G0W0 with spin-orbit coupling predicts that WO₃ (R-3c) has a calculated VBM–CBM gap of 1.84 eV. Experiment gives WO3 (P21/c) a band gap of 2.76 eV.
r2SCAN gives wurtzite AlAs (P6₃mc) a calculated VBM–CBM gap of 2.11 eV. As measured, AlAs (F-43m) has a band gap of 2.16 eV (298 K).
r²SCAN+U gives Y₂Cu₃O₆ (C2/m) a calculated VBM–CBM gap of 1.45 eV.
r²SCAN+rVV10 gives Li2CaSiTe4 (I-42m) a calculated VBM–CBM gap of 0.75 eV.
r2SCAN predicts that ordered SnTe₀.₂S₀.₈ (Cmc2₁) has a calculated VBM–CBM gap of 1.20 eV.
HSE06 gives InZrS₃ (P-3m1) a calculated VBM–CBM gap of 1.58 eV.
r2SCAN predicts that Ag₆Cd₃Sb₄Se₉S₃ (R3) has a calculated VBM–CBM gap of 0.78 eV.
HSE06 gives GaVO₄ (P-1) a calculated VBM–CBM gap of 4.70 eV.
HSE06 gives ThSb₂O₇ (Imma) a calculated VBM–CBM gap of 3.56 eV.
HSE06 gives RbBaYSe₃ (C2/m) a calculated VBM–CBM gap of 2.82 eV.
HSE06 predicts that ZnCo₂O₄ (P2/m) has a calculated VBM–CBM gap of 2.96 eV. Experimentally, ZnCo2O4 (Fd-3m) has an optical gap of 2.26 eV (film, optical transmission).
r2SCAN predicts that HfTiNb4 (P4/mmm) has a calculated VBM–CBM gap of 0.00 eV.
r2SCAN gives Sc₂PSe (P4/mmm) a calculated VBM–CBM gap of 0.00 eV.
r²SCAN+rVV10 predicts that MoB₂S₄ (P-6m2) has a calculated VBM–CBM gap of 1.49 eV.
HSE06 gives CsZnSF (Cmcm) a calculated VBM–CBM gap of 3.46 eV.
PBE0 predicts that BaSr₇Ac₈Ga₈Ti₈O₄₈ (F-43m) has a calculated VBM–CBM gap of 5.60 eV.
r²SCAN+rVV10 gives NaLi₂Bi (Fm-3m) a calculated VBM–CBM gap of 0.84 eV.
HSE06 predicts that Pb₂Se₅ (P2₁2₁2) has a calculated VBM–CBM gap of 1.55 eV.
HSE06 predicts that NaCaTiV3Co4Sb6 (Pm) has a calculated VBM–CBM gap of 0.00 eV.
HSE06+D3 gives CsI2Cl (P63/mmc) a calculated VBM–CBM gap of 2.07 eV.
r²SCAN+D4 gives monoclinic VTe2 (C2/m) a calculated VBM–CBM gap of 0.00 eV.
r2SCAN gives V₆Pd₂Au₇N₃ (P-3m1) a calculated VBM–CBM gap of 0.00 eV.
HSE06 gives ZrGe₂O₆ (P-31m) a calculated VBM–CBM gap of 5.33 eV.
r²SCAN+rVV10 gives Ba₃Se₄ (C2/m) a calculated VBM–CBM gap of 1.45 eV.
HSE06 predicts that Cu2Se (P43212) has a calculated VBM–CBM gap of 1.31 eV. As measured, Cu2Se (phase not stated) has a band gap of 1.4 eV.
HSE06 gives BaW₆Br₁₁Cl₃ (R3) a calculated VBM–CBM gap of 4.01 eV.
r2SCAN predicts that ReTcO₆ (Fm-3m) has a calculated VBM–CBM gap of 0.00 eV.
HSE06 gives KInSb₃P (Pnma) a calculated VBM–CBM gap of 0.16 eV.
HSE06 predicts that BaBOF3 (P21/c) has a calculated VBM–CBM gap of 9.19 eV.
r²SCAN+rVV10 predicts that NF₃ (I-43m) has a calculated VBM–CBM gap of 7.18 eV.
HSE06 predicts that BiMgSeI₃ (P3m1) has a calculated VBM–CBM gap of 2.23 eV.
G0W0 with spin-orbit coupling gives Zn₂SiSe₄ (I-42m) a calculated VBM–CBM gap of 3.61 eV.